{"formula": "Ge3Si3N8", "sg": "Pm", "case": "+4.5% shear strain between [100] and [010]", "xc": "LDA", "computed lowest direct bandgap [eV]": 3.307}
{"formula": "FeCo", "sg": "Pm-3m", "case": "on the lattice of TiCo", "xc": "r²SCAN", "net magnetic moment μ [μB per atom]": 2.47, "observed": "unstrained FeCo (Pm-3m): saturation moment per atom = 2.42 μB (ordered alloy)"}
{"formula": "cubic SrTiO₃", "case": "+2.4% strain along [111], no Poisson relaxation", "xc": "SevenNet-0 (machine-learned potential)", "strain-induced change in total energy [meV atom⁻¹]": 6.325, "uniaxial stress σ (positive in tension) [GPa]": 6.773}
{"formula": "Co1 Cu1 Ni2", "sg": "C2/m", "case": "(001) in-plane biaxial strain of -1%", "xc": "PBEsol", "largest Ni–ligand distance in the first coordination shell [Å]": 2.519, "lattice strain perpendicular to the (001) planes [%]": 1.002}
{"formula": "HfNbSi2O8", "sg": "I-4m2", "xc": "PBE", "volume [Å^3/atom]": 10.9}
{"formula": "Cd1 Cl4 Zn1", "sg": "C2/m", "case": "(100) in-plane biaxial strain of +2.4%", "xc": "PBE+D3(BJ)", "volume [Å^3/atom]": 23.7}
{"formula": "Fe7 Pd6 Pt1", "sg": "P4/mmm", "xc": "SevenNet-l3i5 (machine-learned potential)", "remark": "without LO-TO splitting", "maximum zone-center phonon frequency (no LO-TO splitting) [1/cm]": 326}
{"formula": "Ba1 P2 Pd2", "sg": "P4/mmm", "xc": "PBE", "remark": "doubtful", "average DOS within approximately ±0.2 eV of the Fermi level [states/eV per atom]": 0.366}
{"formula": "Ge2 O6 Sn1", "sg": "C222", "xc": "HSE06@PBE", "computed VBM–CBM gap [eV]": 4.14}
{"formula": "Co4 Ge6 La11", "sg": "C2/m", "xc": "PBE", "net magnetic moment μ [μB per atom]": 0.14}
{"formula": "Ge1 Se1 Sn1 Te1", "sg": "Pm", "case": "shear strain of +1.8% between the [100] and [010] directions", "xc": "HSE06@PBE", "computed VBM–CBM gap [eV]": 0.85}
{"formula": "wurtzite CdTe", "sg": "P6₃mc", "xc": "Stillinger-Weber (force field)", "volume [Å^3/atom]": 34.0, "observed": "CdTe (F-43m): volume = 34.01 Å³/atom (diffraction)"}
{"formula": "Nb1 Re1 S4", "case": "two-dimensional crystal", "xc": "PBEsol", "ionization potential [eV]": 5.79}
{"formula": "SnCl2", "case": "sheet, on the lattice of PbCl2", "xc": "HSE06@PBE", "ionization potential [eV]": 7.38}
{"formula": "Ga1 Mg1 Ni2", "sg": "Fm-3m", "xc": "LDA", "bulk modulus K [GPa]": 155}
{"formula": "Ga1 In1 P1 Sb1", "sg": "I-4m2", "xc": "PBE", "volume [Å^3/atom]": 28.2}
{"formula": "Co1 S6 Sr2 W1", "sg": "Fm-3m", "case": "under 8 GPa", "xc": "PBE", "net magnetic moment μ [μB per atom]": 0.10}
{"formula": "Al1 As4 Ga3", "sg": "Pmm2", "xc": "PET-OMat-S+D3(BJ) (machine-learned potential)", "volume [Å^3/atom]": 22.9}
{"formula": "TlAlSSe", "sg": "R3m", "case": "+0.75% biaxial strain in the (0001) plane", "xc": "optB88-vdW", "remark": "without LO-TO splitting", "maximum zone-center phonon frequency (no LO-TO splitting) [1/cm]": 348}
{"formula": "1T-ZrSe₂", "sg": "P-3m1", "case": "in the unit cell of SnSe₂", "xc": "LDA", "remark": "doubtful: the gap is so narrow that the bands may be crossed or inverted", "computed lowest direct bandgap [eV]": 0.673, "observed": "unstrained ZrSe2 (P-3m1): smallest direct gap = 1.61 eV"}
{"formula": "Cs2 F6 Fe1 Li1", "sg": "P-3m1", "xc": "r²SCAN", "maximum local spin moment [μB]": 4.250}
{"formula": "Pb3SnTi2O9", "sg": "Cm", "case": "+1% uniaxial strain along [010], other dimensions held", "xc": "LDA+U", "computed lowest direct bandgap [eV]": 2.733}
{"formula": "K1 Na1 O6 Ta2", "sg": "P4/mmm", "xc": "r²SCAN", "remark": "doubtful", "me* [m_0]": 0.42}
{"formula": "Pb4SnSe5", "sg": "I4/mmm", "case": "-3% biaxial strain in the (001) plane", "xc": "PBEsol", "strain-induced change in total energy [meV atom⁻¹]": 25.80, "average in-plane normal stress (+ tensile, − compressive) [GPa]": -5.308}
{"formula": "Hf1 Se2", "sg": "P6₃/mmc", "xc": "r²SCAN+rVV10", "volume [Å^3/atom]": 25.3}
{"formula": "KScZr2O6", "sg": "Pmm2", "case": "at 3 GPa", "xc": "PBEsol", "remark": "doubtful", "harmonic average of the effective mass of holes over crystal directions [m_0]": 2.166}
{"formula": "TaNbAs2", "sg": "Imm2", "xc": "PBEsol", "volume [Å^3/atom]": 17.1}
{"formula": "Ta3Nb2C5", "sg": "R-3m", "case": "+0.5% biaxial strain in the (0001) plane", "xc": "r²SCAN", "average DOS within approximately ±0.2 eV of the Fermi level [states/eV per atom]": 0.339, "strain-induced change in total energy [meV atom⁻¹]": 1.049, "average in-plane normal stress (+ tensile, − compressive) [GPa]": 3.135}
{"formula": "Rb4MgCo3F12", "sg": "Im-3m", "xc": "PBE+U", "maximum local spin moment [μB]": 2.790}
{"formula": "Hf1 O8 Ti1 V2", "sg": "Cm", "xc": "HSE06", "net magnetic moment μ [μB per atom]": 0.17}
{"formula": "cubic VN", "xc": "PBEsol", "volume [Å^3/atom]": 8.5, "observed": "volume = 8.79 Å³/atom (diffraction)"}
{"formula": "Mg1 O8 Zn7", "sg": "C2/m", "case": "(001) in-plane biaxial strain of +1%", "xc": "PBEsol", "volume [Å^3/atom]": 9.8}